- (11-20)-oriented Mn2ZnC surface (space group R-3m), 5.6-Å-thick slab: PBEsol magnetic moment per atom 1.03 μ_B/atom
- Fe3RuCoNi2 (space group Amm2): r2SCAN magnetic moment per atom 1.86 μ_B/atom
- UIrSi3 (space group I4mm): PBEsol+SOC (remark: doubtful) magnetic moment per atom 0.31 μ_B/atom; vs experimental value: saturation moment per atom = 0.132 μB (single crystal, in a saturating field, along c, 2 K, magnetisation)
- Ca6VS7O (space group I4mm): r2SCAN magnetic moment per atom 0.07 μ_B/atom
- Zr5RuFe4 (space group P4/mmm), (101) surface, 6.2 Å film: HSE06 magnetic moment per atom 0.56 μ_B/atom
- (11-20)-oriented CoAg2Cu3 surface (space group P-3m1), 8.0-Å-thick slab: GAM magnetic moment per atom 0.29 μ_B/atom
- (110)-oriented Ni2AuCu surface (space group P4mm), 5.7-Å-thick slab: HSEsol magnetic moment per atom 0.47 μ_B/atom
- CoNi4 (space group I4/m): BLYP magnetic moment per atom 0.80 μ_B/atom
- Ca7ZnRu2O12 (space group R32): HSE06 magnetic moment per atom 0.18 μ_B/atom
- (001)-oriented NaCl-type AmP surface, 11.3-Å-thick slab: PBEsol+D4 magnetic moment per atom 3.00 μ_B/atom
- NbFe2Te3 (space group P2_1/m): HSEsol magnetic moment per atom 0.81 μ_B/atom
- (101)-oriented V2MoRu3 surface (space group P4/mmm), 11.1-Å-thick slab: r2SCAN magnetic moment per atom 0.14 μ_B/atom
- Fe3Pt2Pd (space group P4/mmm): PBEsol+SOC magnetic moment per atom 1.60 μ_B/atom
- Mn3Pd7 (space group C2/m), (100) surface, 20.3 Å film: r2SCAN (remark: not the ground state) magnetic moment per atom 1.44 μ_B/atom
- (100)-oriented NbFeNi2 surface (space group I4/mmm), 5.4-Å-thick slab: PBEsol magnetic moment per atom 0.55 μ_B/atom
- B2 ErZn (space group Pm-3m), (110) surface, 7.4 Å film: PBEsol magnetic moment per atom 1.20 μ_B/atom
- (11-20)-oriented SrPuO4 surface (space group R-3m), 7.8-Å-thick slab: LDA+U magnetic moment per atom 0.33 μ_B/atom
- CoNi2Pt2 (space group C2): PBEsol magnetic moment per atom 0.75 μ_B/atom
- delafossite PdCoO2 (space group R-3m), (11-20) surface, 8.4 Å film: PBEsol magnetic moment per atom 0.13 μ_B/atom
- (010)-oriented Na2US3 surface (space group C2/m), 17.8-Å-thick slab: PBEsol magnetic moment per atom 0.33 μ_B/atom
- (010)-oriented NiCu5 surface (space group Amm2), 3.8-Å-thick slab: vdW-DF2 magnetic moment per atom 0.06 μ_B/atom
- (010)-oriented Eu2CN2Cl2 surface (space group C2/m), 10.3-Å-thick slab: HSE06 magnetic moment per atom 2.00 μ_B/atom
- La2PtPd, (11-20)-oriented slab, ~8 Å slab cut parallel to {110} of the cubic parent structure, with Gd occupying the outermost La sites: r2SCAN magnetic moment per atom 1.86 μ_B/atom
- FeCoNi4 (space group Pm): AM05 magnetic moment per atom 1.13 μ_B/atom
- (110)-oriented Zr5Fe4Co surface (space group P4/mmm), 8.9-Å-thick slab: HSE06 magnetic moment per atom 0.55 μ_B/atom
- (010)-oriented MnFe2Co8Ni surface (space group Cmm2), 10.5-Å-thick slab: r2SCAN magnetic moment per atom 2.02 μ_B/atom
- UCuBi2 (space group P4/nmm): WC (remark: not the ground state) magnetic moment per atom 0.60 μ_B/atom
- (100)-oriented CaMnIrGe2 surface (space group I-4m2), 8.0-Å-thick slab: LDA magnetic moment per atom 0.62 μ_B/atom
- CoIr5Cu2Al6 (space group Pm): r2SCAN magnetic moment per atom 0.18 μ_B/atom
- (10-10)-oriented RbNiBr3 surface (space group P6_3/mmc), 18.8-Å-thick slab: PBEsol (remark: not the ground state) magnetic moment per atom 0.40 μ_B/atom
- (010)-oriented CrPd2Au6 surface (space group C2/m), 7.9-Å-thick slab: r²SCAN+rVV10 (remark: not the ground state) magnetic moment per atom 0.50 μ_B/atom
- V2Pd5Au (space group I4/mmm): HSEsol (remark: not the ground state) magnetic moment per atom 0.48 μ_B/atom